Simulation summary

[PBEsol] PrTiGe (space group P4/nmm, no. 129), ε_biax = +1.6% in the (100) plane: lattice constant c = 7.875 Å, density = 6.821 g/cm³, mean distance to the nearest neighbour = 2.795 Å, shortest distance from Ti to its first shell of neighbours = 2.681 Å, longest distance from Ti to its first shell of neighbours = 2.845 Å, strain normal to the (100) plane = -2.801 %; vs experimental value: unstrained PrTiGe (P4/nmm): a = 4.136, c = 7.913 Å (powder X-ray diffraction)
[PET-OMat-S (machine-learned potential)] La2NiPtGa4Al8 (space group I4/mmm, no. 139): volume = 18.9 Å³ per atom
[r2SCAN] Li9NS3 (space group Pm-3m): onset of strong absorption (10 per μm) = 4.589 eV, reflectance at 589 nm = 13.40 %, refractive index at 589 nm = 2.155, extinction coefficient at 589 nm = 0.000, refractive index at 193 nm = 2.877, extinction coefficient at 193 nm = 1.595
[r2SCAN] TiO2(B) (space group C2/m, no. 12): lattice constant a = 12.21 Å, lattice constant b = 3.744 Å, lattice constant c = 6.560 Å, density = 3.699 g/cm³, mean distance to the nearest neighbour = 1.856 Å, β of the conventional cell = 107.0 °; vs experimental value: a = 12.197, b = 3.754, c = 6.535 Å (on the paper's own axes), density = 3.73 g/cm³ (TiO2(B), monoclinic)
[HSEsol] Cs2UCl6 (space group P-3m1, no. 164) (remark: doubtful): calculated band gap = 0.00 eV; vs experimental value: optical gap = 3.17 eV (single crystal, UV absorption at 200-400 nm)
[r2SCAN] chalcopyrite MgSiP2 (space group I-42d, no. 122), uniaxial strain ∥ [100]: -0.5%: volume = 20.8 Å³ per atom; vs experimental value: unstrained MgSiP2 (I-42d): volume = 20.65 Å³/atom (diffraction)
[PBEsol] CoAu2AgIn2 (space group R3m, no. 160) (remark: doubtful: it relaxed to a cell whose proportions differ from the given one's by over 8%): volume = 20.3 Å³ per atom
[HSE06+D3(BJ)] ordered In0.25Ga0.75S (space group R3m, no. 160), under 8 GPa pressure: calculated smallest direct gap = 2.553 eV
[PBEsol] CaMgTeSO8 (space group P3m1, no. 156) (remark: doubtful): hole mass (harmonic mean over directions) = 3.507 m_e
[MGGAC] Na2AlNiO4 (space group P2/m, no. 10), under 6 GPa pressure (remark: not the ground state): largest spin moment on one atom = 0.926 μB
[LDA] n-decane (C10H22), under 1 GPa pressure: calculated band gap = 6.31 eV
[r2SCAN+D3(BJ)] Nb2O5 (space group P-1, no. 2), under 4 GPa pressure: volume = 11.9 Å³ per atom; vs experimental value: Nb2O5 (C2/c) at ambient pressure: volume = 11.91 Å³/atom (diffraction)